- PdBaF4 (P42/mmc): HSE06 hybrid DFT theoretical energy band gap 2.8 eV
- Be3SiS5 (C2221): MPB, on r2SCAN+rVV10 with the gap of HSE06 shortest wavelength with anomalous dispersion in a waveguide 580 nm
- Rb3MgTiBr9 (P-31m): r2SCAN meta-GGA cell volume per atom 33 Å3/atom
- Ni4FeMn (C2/m): r2SCAN meta-GGA formation energy -0.1 eV/atom
- NiSiO3 (C2/c): r2SCAN+U cell volume per atom 11 Å3/atom
- Mo2NaRbO4 (R-3m), temperature: 300: Boltzmann equation in r2SCAN+U (remark: without scattering by spins) r2SCAN+U BTE lattice thermal conductivity κ_lat at 300 K, averaged over x, y and z 13.64 W/m-K, lattice thermal conductivity κl along the lowest-conductivity direction, calculated with r²SCAN+U at 300 K 4.78 W/m-K, r2SCAN+U anisotropy ratio (max/min) of the lattice thermal conductivity at 300 K 3.8
- TiCaSiO5 (C2/c): r2SCAN meta-GGA theoretical Kane energy at the minimum direct band gap 0.00 eV
- BaGe2As2 (P42mc): r2SCAN meta-GGA cell volume per atom 27 Å3/atom [measured: volume 26.26 Å³/atom (diffraction)]
- Al2BeSiO6 (I41/amd), temperature: 300: r2SCAN meta-GGA lattice thermal conductivity κL in the c direction at 300 K from the phonon BTE with the r2SCAN functional 25.43 W/m-K
- K3Ba2Bi5O15 (R-3m): r2SCAN+rVV10 mass density 7.32 g cm⁻³, formation energy with respect to competing phases -5 meV atom⁻¹, cohesive energy per atom 4.16 eV/atom, electronic density of states at the Fermi level N(EF) 0.06 per eV per atom
- PbCdF6 (R-3): r2SCAN meta-GGA cell volume per atom 16 Å3/atom
- ZrScLaBaO6 (Pmc21): HSE06 hybrid DFT theoretical energy band gap 5.1 eV